Calculated properties

KScC₂O₆ in R3̄ by vdW-DF2 (remark: without LO-TO splitting) -> highest-frequency Γ mode without LO–TO splitting 1310 cm-1
alpha-Zr in P63/mmc by GGA-PBEsol -> crystal density 6.744 g/cm3, mean nearest-neighbour distance 3.151 Å, lattice parameter a 3.184 Å, lattice parameter c 5.118 Å, average distance between Zr and its 12 nearest neighbours 3.167 Å; vs experiment: density 6.51 g/cm³, a = 3.231, c = 5.148 Å (α (hexagonal), 293 K)
BaSiTe₃ in P1̄ by r²SCANh -> theoretical E_g (direct) 2.024 eV
rutile VO2 in P42/mnm by BEEF-vdW -> density of states N(E) averaged over approximately E_F ± 0.2 eV 0.536 states/eV per atom, spin polarization ratio near the Fermi energy 99.55 %, max. atomic spin moment m_s 1.074 μ_B
scandium potassium fluoride ScKF₄ in P4/mmm by WC (remark: doubtful) -> orientationally averaged effective hole mass (harmonic average) 2.200 mₑ
CaNiSiGe₂ in I4mm by r²SCAN -> phonon-limited in-plane resistivity ρ_ab at 300 K 16.83 micro-ohm cm, 300 K lattice-scattering resistivity along c 23.31 micro-ohm cm, e-ph coupling constant 0.448, electronic MFP λ_e (T = 300 K) 8.620 nm
α-hafnium, +1% biaxial strain in the (10-10) plane by r²SCAN (remark: without LO-TO splitting) -> highest-frequency Γ mode without LO–TO splitting 87 cm-1
strontium gold bismuth antimonide Sr₄Au₄BiSb₃ in P4̄3m by r²SCAN -> atomic volume 29.1 Å³/atom
Ta₄CO in C2/m by HISS -> atomic volume 13.5 Å³/atom
beta-molybdenum digermanide in I4/mmm, -1.2% uniaxial strain along [100] by LDA -> atomic volume 14.6 Å³/atom; vs experiment: unstrained MoGe2 (Pnma): volume 15.65 Å³/atom (diffraction)
lead tin oxide Pb₃SnO₆ in R3̄ by LDA -> theoretical band gap 0.87 eV
TaCo2P2 in P-3m1 by GGA-PBEsol (remark: without LO-TO splitting) -> highest-frequency Γ mode without LO–TO splitting 448 cm-1
Ta₃VC₂Si₂ in Pm by GGA-PBEsol -> formation energy -0.51 eV per atom
AlBN₂ in R3m, at 20 GPa by GGA-PBEsol -> atomic volume 7.6 Å³/atom
CaGeF₆ in Fm3̄m by r²SCAN (remark: doubtful: two programs disagree under PBEsol) -> crystal density 2.853 g/cm3
Ta-Mo compound TaMo₃ in Immm by GGA-PBEsol -> theoretical band gap 0.00 eV
Ag-Ga compound Ag₃Ga in Pm3̄m by r²SCAN -> lowest zone-centre optic mode frequency (negative when imaginary) 84.41 cm-1
zirconium trisulfide in P2₁/m, +2.25% uniaxial strain along [100] by LC-ωPBE -> theoretical band gap 6.83 eV; vs experiment: unstrained ZrS3 (monoclinic, P21/m): optical gap 2.17 eV (single crystal, optical transmission)
calcium scandium carbide Ca₂ScC₃ in Immm by HSE12 -> theoretical band gap 0.00 eV
cesium yttrium cadmium bromide CsYCdBr₆ in P312 by PBE0-1/3 -> C33 11.73 GPa, C44 4.38 GPa, Poisson's ratio from the Hill-averaged bulk and shear moduli 0.328, longitudinal wave velocity of the polycrystalline aggregate 2.225 km s⁻¹, aggregate shear-wave velocity V_S 1.125 km s⁻¹, Debye temperature Θ_D from the average sound velocity 108.6 K
CaTiN2 in P4/nmm by GGA-PBEsol -> lowest zone-centre optic mode frequency (negative when imaginary) 126.5 cm-1
iridium indium aluminum boride Ir₄In₄AlB in C2/m by GGA-PBEsol -> K_0 165 GPa
Cd₄Zn₂SeS₃Te₂ in C2 by GGA-PBEsol (remark: without LO-TO splitting) -> highest-frequency Γ mode without LO–TO splitting 286 cm-1
manganese in R3̄m, at 10 GPa by HSE -> atomic volume 9.9 Å³/atom; vs experiment: Mn (I-43m) at ambient pressure: volume 12.21 Å³/atom (298 K, diffraction)
Ga₄AlN₂As₃ in R3m, -0.5% biaxial strain in the (0001) plane by r²SCAN -> lowest zone-centre optic mode frequency (negative when imaginary) 49.76 cm-1
rubidium potassium cadmium sulfide RbKCdS₂ in I4̄m2 by evGW0@r²SCAN -> theoretical band gap 2.50 eV
Cs2Rb3H5 in C2/m by mTASK (remark: doubtful) -> orientationally averaged effective hole mass (harmonic average) 1.827 mₑ
EuCuSF in P4/nmm by GGA-PBEsol -> crystal density 7.092 g/cm3, mean nearest-neighbour distance 2.413 Å, lattice parameter a 3.839 Å, lattice parameter c 8.469 Å, mean bond length between the Cu site and its 8 nearest neighbours 2.549 Å; vs experiment: a = 3.949, c = 8.642 Å (diffraction)
lanthanum nickel platinum silicide La₄NiPt₃Si₄ in C2, at 1.5 GPa by vdW-DF3-opt2 -> atomic volume 21.2 Å³/atom
potassium rubidium silver oxide KRbAg₂O₄ in Amm2, at 2.5 GPa by GGA-PBEsol (remark: without LO-TO splitting) -> highest-frequency Γ mode without LO–TO splitting 601 cm-1
Ag2Ga2GeO6 in C2/m by GGA-PBEsol -> m_e* 0.39 mₑ
γ-iron disilicide, +1% biaxial strain in the (111) plane by r²SCAN+rVV10 -> atomic volume 12.8 Å³/atom; vs experiment: unstrained FeSi2 (P4/mmm): volume 12.88 Å³/atom (diffraction)